Task: estimate the HSEsol result for hexagonal LaSeH in No. 187 (on the lattice of LuSeH).
Answer: theoretical bandgap energy 2.62 eV

Q: What does GLLB-SC give for cyclododecasulfur (S) (at 1.5 GPa)?
A: The theoretical bandgap energy is 3.17 eV.
Measurements on S (Fddd) at ambient pressure find a band gap of 2.6 eV (300 K).

Q: What does DD-r2SCANH give for monoclinic CsAlSe2 in No. 15 (on the lattice of CsGaSe2)?
A: The theoretical bandgap energy is 4.76 eV.

Q: What does LDA give for monoclinic W2Re3S6Se4 in No. 8 (at 8 GPa)?
A: The theoretical bandgap energy is 0.00 eV.

Task: estimate the HSE12 result for tetragonal IrNi6Ag in No. 123.
Answer: theoretical bandgap energy 0.00 eV

Q: What does MS-PBEl give for monoclinic Cd2Fe2Ge2N in No. 12?
A: The theoretical bandgap energy is 0.00 eV.

Q: What does r2SCAN give for tetragonal FeAgO4 in No. 82 (+0.8% biaxial strain in the (100) plane)?
A: The theoretical bandgap energy is 0.00 eV.

Q: What does HSEsol give for cubic LaN2 in No. 225?
A: The theoretical bandgap energy is 0.00 eV.

Q: What does HSE06 give for cubic Pt6GaSn in No. 225?
A: The theoretical bandgap energy is 0.00 eV.

Task: estimate the HSE06 result for tetragonal Sn5SSe3Te in No. 107 (+2% uniaxial strain along [001], other dimensions held).
Answer: theoretical bandgap energy 0.27 eV

Task: estimate the HSE06 result for rhombohedral AgCo2Sn4 in No. 166.
Answer: theoretical bandgap energy 0.00 eV

Q: What does rVV10 give for C12H4Br4O2 in P21/c?
A: The theoretical bandgap energy is 0.88 eV.

Q: What does B1WC give for triclinic PdPtSe2O6 in No. 2 (-2% uniaxial strain along [001])?
A: The theoretical bandgap energy is 2.34 eV.

Task: estimate the WC result for cubic Na3TeF in No. 221.
Answer: theoretical bandgap energy 2.15 eV

Task: estimate the r2SCAN+rVV10 result for monoclinic C4HN5 in No. 14 (+1.6% biaxial strain in the (010) plane).
Answer: theoretical bandgap energy 4.25 eV

Q: What does PBEsol+SOC give for cubic HfPo in No. 225?
A: The theoretical bandgap energy is 0.00 eV.

Q: What does HSE06 give for monoclinic TiTaO4 in No. 12?
A: The theoretical bandgap energy is 0.73 eV.

Q: What does HSE06 give for monoclinic ScAg5 in No. 12?
A: The theoretical bandgap energy is 0.00 eV.

Task: estimate the LDA result for monoclinic Y2Pd6Al in No. 12.
Answer: theoretical bandgap energy 0.00 eV

Task: estimate the PBEsol result for θ-Al2O3 in No. 12 (+3.6% uniaxial strain along [100], other dimensions held).
Answer: theoretical bandgap energy 4.24 eV
Measurements on unstrained Al2O3 (θ, C2/m) find a band gap of 7.4 eV.

Task: estimate the HSE06 result for tetragonal Fe3Pt12Al in No. 123 (+2.25% biaxial strain in the (001) plane).
Answer: theoretical bandgap energy 0.00 eV

Task: estimate the HISS result for cubic BaSrZrMnO6 in No. 216 (spins parallel).
Answer: theoretical bandgap energy 3.96 eV

Q: What does WC give for cubic CuRh2Se4 in No. 227 (-2.25% biaxial strain in the (100) plane)?
A: The theoretical bandgap energy is 0.00 eV.
Experiment gives unstrained CuRh2Se4 (spinel, Fd-3m) a band gap of 0 eV (a metal, no gap).

Task: estimate the HSEsol result for cubic Ni2CuSn in No. 225 (-2% biaxial strain in the (111) plane).
Answer: theoretical bandgap energy 0.00 eV

Q: What does HSE06 give for tetragonal PtB in No. 139 (+1.8% shear strain between [110] and [001])?
A: The theoretical bandgap energy is 0.00 eV.

Q: What does LDA give for Ag8Al in C2/m?
A: The theoretical bandgap energy is 0.00 eV.

Q: What does HSEsol give for rhombohedral AcCd2BiO6 in No. 146 (-3.6% biaxial strain in the (0001) plane)?
A: The theoretical bandgap energy is 2.28 eV.

Task: estimate the PBEsol result for rhombohedral Pb4Zn3Se7 in No. 160 (at 1 GPa).
Answer: theoretical bandgap energy 0.00 eV

Task: estimate the GW (G0W0@r2SCAN) result for rhombohedral PbBi2S4 in No. 166 (-3% biaxial strain in the (0001) plane, other dimensions held).
Answer: theoretical bandgap energy 1.09 eV

Task: estimate the LAK result for trigonal NaAgBaFeV2O8 in No. 156 (-1% biaxial strain in the (0001) plane) (remark: doubtful: a missing or small moment may come from starting with too little spin, or none).
Answer: theoretical bandgap energy 1.69 eV

Task: estimate the HSE06 result for triclinic Pb3HgS4 in No. 1.
Answer: theoretical bandgap energy 1.28 eV

Task: estimate the r2SCAN result for RuAl2 in Fddd (+1.2% uniaxial strain along [010]).
Answer: theoretical bandgap energy 0.17 eV
Experiment gives unstrained RuAl2 (Fddd) a band gap of 0.3 eV (polycrystal, 95% dense, Arrhenius fit of resistivity above 500 K).